perovskite Ti<sub>3</sub>AlN, +3.6% uniaxial strain along [001] by BLYP => V/N 15 Å³/atom
cubic Pd<sub>7</sub>Cd (Fm-3m, #225), -1.2% biaxial strain in the (110) plane by PET-OMat-S (machine-learned potential) => V/N 16 Å³/atom
cubic IrGe (F-43m, #216) by DFT-r2SCAN => V/N 21 Å³/atom [measured: IrGe (Pnma): volume 15.37 Å³/atom (diffraction)]
K2MgCoH6 (P-3m1) by MACE-MPA-0 (machine-learned potential) => V/N 13 Å³/atom
tetragonal Cs<sub>3</sub>MnCl<sub>5</sub> (I4/mcm, #140) by PET-OMat-S (machine-learned potential) => V/N 37 Å³/atom
tetragonal FePt<sub>6</sub>Au (I4/mmm, #139) by DFT-PBEsol => V/N 15 Å³/atom
orthorhombic BaIrO<sub>2</sub> (Cmcm, #63), +1% biaxial strain in the (010) plane by DFT-PBEsol => V/N 17 Å³/atom
orthorhombic ordered Sn<sub>0.1</sub>Ge<sub>0.3</sub>Si<sub>0.6</sub> (Imm2, #44) by PET-MAD-S 1.6 (machine-learned potential) => V/N 22 Å³/atom